Simulation summary

MACE-MPA-0+D3(BJ) (machine-learned potential) run on Sn4S7Se (space group R3m) (remark: without LO-TO splitting) finished: maximum zone-center phonon frequency (no LO-TO splitting) = 326 cm-1
DFT (PBE) run on Si₆C₅Ge (space group Cm, monoclinic), under biaxial strain of +2.4% in the (001) plane finished: V/N = 12.4 Å^3/atom
DFT-LDA run on WReMoNbS₈ (space group Pmm2, orthorhombic) finished: formation energy = -0.98 eV per atom
DFT (PBEsol) run on hexagonal close-packed technetium, +2.4% [11̄00] uniaxial strain (remark: doubtful) finished: E(ε) − E(0) = 8.676 meV/atom
rSCAN run on lithium metathiogermanate (space group Cmc2₁, orthorhombic) finished: formation energy = -1.05 eV per atom
DFT (PBE) run on cupric oxide (space group P4₂/mmc, tetragonal) finished: V/N = 11.2 Å^3/atom; vs lab value: CuO (C2/c): volume 10.13 Å³/atom (diffraction)
PET-OMAD-S (machine-learned potential) run on hexagonal close-packed titanium, +2.25% [0001] uniaxial strain finished: frequency of the lowest Γ-point optical mode (negative values denote imaginary frequencies) = 122.0 cm-1
DFT (PBEsol) run on LiLaCdP2 (space group Pmmm), at 5 GPa finished: unit cell dimension a = 3.896 angstrom, cell length b = 4.019 angstrom, cell parameter along the c axis = 5.751 angstrom, ρ = 5.904 g/cc, ⟨dNN⟩ = 2.576 angstrom